Simulation summary

According to DFT (PBEsol), body-centered cubic Na has a density of states within about 0.2 eV of the Fermi level of 0.457 states/eV per atom and a mean Fermi velocity of 10.70 10⁵ m/s.
At the DFT (PBE) level, willemite-II Si3N4 (I-43d) (-1.5% biaxial strain in the (111) plane) shows a volume of 9.5 Å³/atom. Experiment gives unstrained Si3N4 (P63/m) a volume of 10.40 Å³/atom (295 K, diffraction).